First-principles data

compound, symmetry, case, method, remark, result, experiment
Fe5 Si1, "P4/mmm, #123", -, r2SCAN, -, cell volume per atom 11.5 Å³/atom, -
Fe1 Ni4 Pd3, "Immm, #71", -, EAM (force field), -, cell volume per atom 12.7 Å³/atom, -
As1 Au1 Cu1 K4 P1, "Cm, #8", at 2 GPa, N12, doubtful, hole effective mass (harmonic mean over directions) 2.013 m₀, -
Fe5 S8 V1, "Pm, #6", -, r2SCAN, -, minimum first-shell distance around V 2.191 Å; d_max from V to its first coordination shell 2.392 Å, -
Lu1 O7 Ti2 Y1, "C2, #5", -, PBEsol, -, E_form -3.37 eV/atom, -
B6 V1 W4, "Cmmm, #65", -, PET-MAD-S 1.6 (machine-learned potential), -, VRH shear modulus G 181.6 GPa; E_VRH 443.4 GPa; Poisson's ratio from the Hill-averaged bulk and shear moduli 0.220; polycrystalline longitudinal sound velocity 6.173 km s⁻¹; transverse wave speed cT in a polycrystalline solid 3.696 km s⁻¹; Debye temperature ΘD from the average sound velocity 571.6 K, -
Cl6 In2 K1 La1, "R3, #146", -, PBEsol, doubtful, cell length c 19.30 Å, -
TbPdAl5, P4/mmm, -, r2SCAN, -, density of states within about 0.2 eV of the Fermi energy 0.343 states/eV per atom; spin polarisation near the Fermi level -23.09 %; VRH shear modulus G 69.91 GPa; E_VRH 168.8 GPa; single-crystal elastic constant C11 210.1 GPa; single-crystal elastic constant C12 20.65 GPa, -
Hf3Mn2Pd, P4/mmm, -2% biaxial strain in the (110) plane, PBEsol, -, cell volume per atom 15.7 Å³/atom, -
NiAs-type ZrTe, P63/mmc, -, PET-OMat-S (machine-learned potential), -, cell volume per atom 24.1 Å³/atom, volume 22.75 Å³/atom (diffraction)
Ba1 F6 Te1, "C2/m, #12", -, PBEsol, -, calculated lowest direct band-gap energy E_dir 4.366 eV, -
Ta3VN5, Cm, -, PBEsol+DMFT, -, largest long-lived d-shell local moment in the paramagnetic state 0.666 μ_B; largest instantaneous d-shell magnetic moment 1.803 μ_B; quasiparticle mass enhancement 1.664, -